Simulation summary

orthorhombic SiCO4 [Cmmm], at 2 GPa
functional: optB88-vdW
computed band gap: 2.3 eV

rhombohedral Bi3As5 [R3m]
functional: MACE-MPA-0 (machine-learned potential)
remark: doubtful: it relaxed to a cell whose proportions differ from the given one's by over 8%
shear modulus (Hill average): 13.46 GPa
Young's modulus (Hill average): 36.31 GPa
elastic constant C11: 72.85 GPa
elastic constant C12: 30.94 GPa
elastic constant C13: 32.36 GPa
elastic constant C33: 40.99 GPa

hexagonal InTe [P-6m2]
functional: PBE+D3(BJ)
formation energy: -0.3 eV per atom
observed: InTe (I4/mcm): formation enthalpy = -17.2 kcal/mol (298 K)

rhombohedral Bi3SbSe6 [R-3m]
functional: optB86b-vdW
remark: doubtful: the gap is so narrow that the bands may be crossed or inverted
computed smallest direct gap: 0.063 eV

CuSn8Sb [C222]
functional: MACE-MPA-0 (machine-learned potential)
formation energy: 0.1 eV per atom

tetragonal Sn3CdO4 [P4mm], on the lattice of MgSn3O4
functional: optB88-vdW
mean electron effective mass: 0.98 electron masses

TiO2 [P42/nmc]
functional: GGA-PBE
formation energy: -2.9 eV per atom
observed: TiO2 (phase not stated): formation enthalpy = -909 kJ/mol (298 K)

trigonal ordered Cd0.5Zn0.5Se0.5Te0.5 [P3m1], -3% uniaxial strain along [1-100]
functional: PET-MAD-S 1.6 (machine-learned potential)
remark: without LO-TO splitting
highest zone-center phonon frequency: 203 cm⁻¹

ZnSiCS [P3m1]
functional: RPBE
computed smallest direct gap: 1.917 eV

Hf2Zr3Se10 [R-3m]
functional: GGA-PBE
volume: 22 Å³ per atom

Cd2Mg3S3Se2 [R3m]
functional: LDA
computed band gap: 1.6 eV

alpha-CsCl [Pm-3m], +1.5% biaxial strain in the (001) plane
functional: revPBE
volume: 39 Å³ per atom
observed: unstrained CsCl (Pm-3m): volume = 35.04 Å³/atom (diffraction)

orthorhombic Sc3B5N8 [Imm2]
functional: PET-OMat-S (machine-learned potential)
remark: doubtful: it includes the strain energy of another functional's geometry
formation energy: -0.6 eV per atom

monoclinic Sn2Pd3Ni3 [Pm]
functional: LDA
formation energy: -0.3 eV per atom

orthorhombic GeS [Cmcm]
functional: LDA
volume: 18 Å³ per atom
observed: GeS (Pnma): volume = 20.54 Å³/atom (diffraction)

CdIn2SnO6 [P-6m2]
functional: r²SCAN
formation energy: -1.5 eV per atom

trigonal ordered ReS0.5Se1.5 [P3m1]
functional: r²SCAN
density of states within about 0.2 eV of the Fermi level: 0.716 states/eV per atom

rhombohedral ZnGaInO4 [R3m], +2.4% biaxial strain in the (0001) plane
functional: GGA-PBEsol
lowest optical phonon at the zone centre (negative if imaginary): 88.38 cm⁻¹

rhombohedral ordered Al0.5InGa0.5O3 [R3]
functional: MACE-MPA-0+D3(BJ) (machine-learned potential)
formation energy: -2.2 eV per atom

VBr3, sheet, +1% biaxial strain in its plane
functional: HSE06
ionization potential: 7.2 eV

hexagonal BiGaFe3Mn3 [P-6m2]
functional: SCAN
net magnetic moment: 1.9 μB per atom

Bi2AsPO8 [C2]
functional: GGA-PBE
mean electron effective mass: 0.88 electron masses

Pt2NCl [P-4m2]
functional: PET-OMAD-S (machine-learned potential)
bulk modulus: 139 GPa

cubic CsBr [Fm-3m], on the lattice of CsCl
functional: r²SCAN
mean distance to the nearest neighbour: 3.502 Å
mean distance from the Br site to its 6 nearest neighbours: 3.502 Å

trigonal AlBaSiH [P3m1], -1.6% biaxial strain in the (0001) plane
functional: GW (G₀W₀@LDA)
computed smallest direct gap: 1.490 eV

trigonal ordered Sn1.5Ge0.5C [P3m1]
functional: GGA-PBEsol
density of states within about 0.4 eV of the Fermi level: 0.195 states/eV per atom

trigonal MoVN2 [P-3m1]
functional: revTPSS
density of states within about 0.2 eV of the Fermi level: 0.485 states/eV per atom
mean Fermi velocity: 4.901 10⁵ m/s

orthorhombic ZnAgF3 [Pnma]
functional: r²SCAN
volume: 12 Å³ per atom
observed: ZnAgF3 (Pm-3m): volume = 11.77 Å³/atom (diffraction)

rhombohedral AlGa2ScO6 [R3], -1.5% biaxial strain in the (0001) plane
functional: LDA
remark: doubtful
hole mass (harmonic mean over directions): 1.969 m_e

trigonal SnSeTe [P3m1], on the lattice of PtSeTe
functional: PBE+D3(BJ)
density of states within about 0.2 eV of the Fermi level: 0.373 states/eV per atom
mean Fermi velocity: 9.569 10⁵ m/s
elastic constant C11: 178.1 GPa
elastic constant C12: 112.5 GPa
elastic constant C13: 149.8 GPa
elastic constant C33: 137.6 GPa

orthorhombic TiSi [Cmmm]
functional: GGA-PBE
volume: 15 Å³ per atom

trigonal ordered InSe0.5S0.5 [P3m1], at 4.5 GPa
functional: LDA
computed smallest direct gap: 0.508 eV